First-principles data

According to MACE-MPA-0 (machine-learned potential), Sr2NbPbO6 (P4/mmm) (remark: without LO-TO splitting) has an ω_max(Γ) of 663 1/cm.

At the r²SCAN+rVV10 level, 1T-SnSSe (remark: without LO-TO splitting) shows an ω_max(Γ) of 318 1/cm.

According to r2SCAN, Sr4Bi2O (I4/mmm) (remark: without LO-TO splitting) has an ω_max(Γ) of 284 1/cm.

According to MACE-MPA-0 (machine-learned potential), merenskyite (PdTe2) (+2% (0001) biaxial strain) (remark: without LO-TO splitting) has an ω_max(Γ) of 148 1/cm.

At the PBEsol level, Ba2ZnWO6 (Fm-3m) (remark: without LO-TO splitting) shows an ω_max(Γ) of 810 1/cm. When it is measured, the highest zone-centre phonon is 822 cm⁻¹ (powder, Raman).

At the PBE level, L12 Pd3Au (remark: without LO-TO splitting) shows an ω_max(Γ) of 192 1/cm.

At the MACE-MPA-0 (machine-learned potential) level, HfSiO4 (Cmmm) (remark: without LO-TO splitting) shows an ω_max(Γ) of 834 1/cm. Experimentally, HfSiO4 (I41/amd) has a highest zone-centre phonon of 1018 cm⁻¹ (Raman spectroscopy).

According to PBE, Sr2TiNbO6 (P4/mmm) (remark: without LO-TO splitting) has an ω_max(Γ) of 632 1/cm.

According to MACE-MPA-0 (machine-learned potential), MgCd2PAs (P3m1) (remark: without LO-TO splitting) has an ω_max(Γ) of 202 1/cm.

According to PET-OMAD-S (machine-learned potential), Hf2Ti3VN6 (Cm) (remark: without LO-TO splitting) has an ω_max(Γ) of 689 1/cm.

According to PET-OMat-S (machine-learned potential), Hg2AsCl (R3m) (remark: without LO-TO splitting) has an ω_max(Γ) of 187 1/cm.

At the GFN1-xTB (tight binding) level, alpha-Ti (P63/mmc) (-2.4% biaxial strain in the (0001) plane, other dimensions held) (remark: without LO-TO splitting) shows an ω_max(Γ) of 318 1/cm.

According to PBEsol, W2MoSi6 (C222) (remark: without LO-TO splitting) has an ω_max(Γ) of 421 1/cm.

At the PBE level, MgS (P63mc) (remark: without LO-TO splitting) shows an ω_max(Γ) of 405 1/cm. As measured, MgS (Fm-3m) has a highest zone-centre phonon of 240 cm⁻¹ (infrared spectroscopy).

At the PBE level, Hg2ZnS3 (I-4m2) (remark: without LO-TO splitting) shows an ω_max(Γ) of 273 1/cm.

According to PET-MAD-S 1.6 (machine-learned potential), Hf3TiVN5 (Imm2) (remark: without LO-TO splitting) has an ω_max(Γ) of 585 1/cm.

At the PET-OMAD-S (machine-learned potential) level, Sc3YAl2N6 (Cm) (remark: without LO-TO splitting) shows an ω_max(Γ) of 707 1/cm.

At the SevenNet-l3i5 (machine-learned potential) level, Sc2CaTiO6 (R3) (remark: without LO-TO splitting) shows an ω_max(Γ) of 648 1/cm.

At the SevenNet-0 (machine-learned potential) level, AlN (remark: without LO-TO splitting) shows an ω_max(Γ) of 671 1/cm. In the lab, AlN (F-43m) shows a highest zone-centre phonon of 646 cm⁻¹ (film, infrared spectroscopic ellipsometry).

At the PBE level, NbMoN2 (P-3m1) (remark: without LO-TO splitting) shows an ω_max(Γ) of 578 1/cm.

According to PBEsol, ZrSn3O6 (P4/mmm) (remark: without LO-TO splitting) has an ω_max(Γ) of 764 1/cm.

According to PBE, zincblende BP (remark: without LO-TO splitting) has an ω_max(Γ) of 799 1/cm. Experimentally, BP (F-43m) has a highest zone-centre phonon of 794 cm⁻¹ (zinc blende, 300 K, Raman scattering).

At the MACE-MPA-0 (machine-learned potential) level, ordered W0.5Mo0.5O3 (P4mm) (at p = 1.5 GPa) (remark: without LO-TO splitting) shows an ω_max(Γ) of 974 1/cm.

At the r2SCAN level, ThRu2Ge2 (I4/mmm) (under uniaxial strain of +1.6% in the [110] direction) (remark: without LO-TO splitting) shows an ω_max(Γ) of 282 1/cm.